Calculated properties

## monoclinic Cu₇IrAl₈O₁₆ (copper iridium aluminum oxide) (space group C2/m), middle impurity pair
Hartree-Fock results
remark: doubtful: the cells may be in different spin or electronic states, so their differences needn't come from the stated change
largest atomic spin magnetic moment: 1.043 Bohr magnetons

## CsCrTe2 (space group R3m)
r2SCAN+rVV10 results
largest atomic spin magnetic moment: 3.376 Bohr magnetons

## orthorhombic CrSbSe₃ (chromium antimony triselenide) (space group Pnma)
r²SCAN results
largest atomic spin magnetic moment: 3.057 Bohr magnetons

## monoclinic SrAgCrTe₃ (strontium silver chromium telluride) (space group P2₁/m), (010)-oriented surface, 4.2 Å thick film
r²SCAN results
largest atomic spin magnetic moment: 3.419 Bohr magnetons

## orthorhombic TlFeBr₃ (thallium iron bromide) (space group Pnma), (001)-oriented surface, 7.5 Å thick film
HSE06 results
largest atomic spin magnetic moment: 3.679 Bohr magnetons

## tetragonal Ca₂CoSi₂O₇ (space group P4̄2₁m)
LMBJ results
largest atomic spin magnetic moment: 2.788 Bohr magnetons
experiment: ordered moment 3.1 μB (for Co, give or take 0.2, at 2 K, by neutron diffraction, on a single crystal)

## tetragonal CrBr₂ (chromous bromide) (space group P4₂/mnm), (001)-oriented surface, 9.4 Å thick film
HSE06 results
largest atomic spin magnetic moment: 3.799 Bohr magnetons

## cooperite (platinous sulfide), vanadium at the platinum position, 1/16 substitution
PBEsol results
largest atomic spin magnetic moment: 2.344 Bohr magnetons

## NaLiReI6 (space group P312)
HSE06 results
remark: not the ground state
largest atomic spin magnetic moment: 2.296 Bohr magnetons

## orthorhombic Fe₄PtNi intermetallic (space group Pmmm), (110)-oriented surface, 4.2 Å thick film
PBEsol results
largest atomic spin magnetic moment: 2.901 Bohr magnetons

## zircon-type scandium orthovanadate (space group I4₁/amd), germanium at the oxygen position, 1/24 substitution
r²SCAN results
remark: doubtful: two programs disagree under PBEsol
largest atomic spin magnetic moment: 0.858 Bohr magnetons

## monoclinic Ca₂Ru₃O₈ (calcium ruthenium oxide) (space group C2/m)
HSE06 results
largest atomic spin magnetic moment: 1.356 Bohr magnetons

## tetragonal USbS (space group P4/nmm)
HSE06 results
largest atomic spin magnetic moment: 2.463 Bohr magnetons

## monoclinic aluminum orthoniobate, tantalum at the aluminum position, 1/6 substitution
r²SCAN results
remark: doubtful
largest atomic spin magnetic moment: 0.385 Bohr magnetons

## orthorhombic Li₂MgBr₄ (lithium magnesium bromide) (space group Cmmm), bismuth at the magnesium position, 1/8 substitution
r²SCAN results
remark: doubtful: differences from other cells or methods may come from unequal k-meshes, smearings or other settings
largest atomic spin magnetic moment: 0.431 Bohr magnetons

## tetragonal MgNiN (magnesium nickel nitride) (space group P4/mmm), (110)-oriented surface, 13.2 Å thick film
LDA results
remark: doubtful
largest atomic spin magnetic moment: 0.042 Bohr magnetons

## tetragonal Cs₂RhF₄Cl₂ (space group I4/mmm), (100)-oriented surface, 13.8 Å thick film
HSE06 results
largest atomic spin magnetic moment: 0.696 Bohr magnetons

## orthorhombic V₂TiO₅ (vanadium titanium oxide) (space group Cmcm), (001)-oriented surface, 14.6 Å thick film
HSE12 results
largest atomic spin magnetic moment: 1.644 Bohr magnetons

## monoclinic Ca₂Cr₂O₅ (calcium chromium oxide) (space group Cm)
r2SCAN+rVV10 results
remark: not the ground state
largest atomic spin magnetic moment: 2.504 Bohr magnetons

## GdNiSb (space group F-43m)
PBEsol results
largest atomic spin magnetic moment: 6.807 Bohr magnetons

## Rb2NaMnH6 (space group P-3m1), (11-20) surface, 11.9 Å film
rev-vdW-DF2 results
largest atomic spin magnetic moment: 2.169 Bohr magnetons

## cubic Cs₂KCrBr₆ (cesium potassium chromium bromide) (space group Fm3̄m), (110)-oriented surface, 7.9 Å thick film
r2SCAN+rVV10 results
largest atomic spin magnetic moment: 2.936 Bohr magnetons

## K4Re2OCl10 (space group Fmmm)
HSE06 results
remark: not the ground state; doubtful: differences from other cells or methods may come from unequal k-meshes, smearings or other settings
largest atomic spin magnetic moment: 0.497 Bohr magnetons

## orthorhombic Cs₂Li₄AsSb (space group Pmm2), platinum at the lithium position (next to 1 As, 3 Li and 2 Sb), 1/16 substitution
RS-DDH results
largest atomic spin magnetic moment: 0.228 Bohr magnetons

## fergusonite gadolinium orthoniobate
r2SCAN+SOC results
largest atomic spin magnetic moment: 6.698 Bohr magnetons
highest atom-resolved orbital moment mL in absolute value: 0.007 Bohr magnetons

## triclinic V₂Se₃ (vanadium selenide) (space group P1̄), (010)-oriented surface, 13.2 Å thick film
HSEsol results
remark: not the ground state
largest atomic spin magnetic moment: 2.341 Bohr magnetons

## monoclinic FeBi₂HfO₆ (iron bismuth hafnium oxide) (space group P2₁/c), (010)-oriented surface, 6.0 Å thick film
HSE06 results
largest atomic spin magnetic moment: 4.041 Bohr magnetons

## tetragonal Mn₂Ge (manganese germanide) (space group I4/mmm), (001)-oriented surface, 12.3 Å thick film
r²SCAN results
largest atomic spin magnetic moment: 4.167 Bohr magnetons

## orthorhombic MoI₃ (molybdenum(III) iodide) (space group Pmmn), tellurium at the iodine position (site 2 of 4), 1/24 substitution
N12 results
remark: doubtful: the cell may not be fully relaxed
largest atomic spin magnetic moment: 1.876 Bohr magnetons

## rhombohedral Ba₆Os₂N₆O (space group R3̄)
HISS results
largest atomic spin magnetic moment: 0.615 Bohr magnetons

## rhombohedral Fe₃AlN₄ (iron aluminum nitride) (space group R3m)
PBEsol results
remark: doubtful
largest atomic spin magnetic moment: 0.204 Bohr magnetons

## BaNi2As2O8 (space group R-3)
PBEsol results
largest atomic spin magnetic moment: 1.565 Bohr magnetons
experiment: ordered moment 2 μB (for Ni, 4.2 K, neutron diffraction)